AgCdGaTe2Se in Cc, +1.5% biaxial strain in the (100) plane
functional: PBEsol+D3
remark: doubtful: the gap is so narrow that the bands may be crossed or inverted
computed Eg: 0.07 eV

CsCl-type FeAl, strained +3% in shear between [001] and [110]
functional: DFT-HSE06
computed Eg: 0.00 eV
observed: unstrained FeAl (Pm-3m): band gap = 0 eV (metallic, no gap)

ScSF in Pmmn, #59
functional: evGW@r²SCAN
computed Eg: 4.60 eV

Ru7Co3 in P-6m2
functional: DFT-r2SCAN
computed Eg: 0.00 eV

FeTi2Si2 in C2/m, -1% biaxial strain in the (001) plane
functional: AM05
computed Eg: 0.00 eV

9R-BaGeO3 in R-3m, #166
functional: DFT-HSE06
computed Eg: 3.76 eV

Mg4ZnSeTe4 in Cm, #8, +2.25% biaxial (001) strain at constant perpendicular cell length
functional: DFT-HSE06
computed Eg: 2.70 eV

Zn5HgSe3Te3 in P3m1, #156, pressure: 0.5 GPa
functional: DFT-HSE06
computed Eg: 1.24 eV

Sn4GeSi3 in Amm2, #38
functional: DFT-HSE06
computed Eg: 0.55 eV

La6As2SbBi3 in C2/m, +1% biaxial strain in the (010) plane
functional: DFT-PBEsol
computed Eg: 0.00 eV

SrSn2Se3 in Immm, #71, -2.4% [010] uniaxial strain
functional: DFT-HSE06
computed Eg: 0.92 eV

PuTl3 in Pm-3m, #221
functional: DFT (LDA)
computed Eg: 0.00 eV

Ta3NbW2Co2 in Pmm2, #25, lattice parameters set to Ta3NbW2Ru2 values
functional: DFT-HSE06
computed Eg: 0.00 eV

Au3Cu2 in R-3m, #166, lattice parameters set to Pt3Cu2 values
functional: HSE12
computed Eg: 0.00 eV

Sr2MnF6 in Cmce, #64
functional: DFT-HSE06
computed Eg: 5.18 eV

MnP-type RhGe, strained +2.25% in shear between [010] and [001]
functional: DFT-r2SCAN
computed Eg: 0.00 eV
observed: unstrained RhGe (Pnma): band gap = 0 eV (a metal, no gap)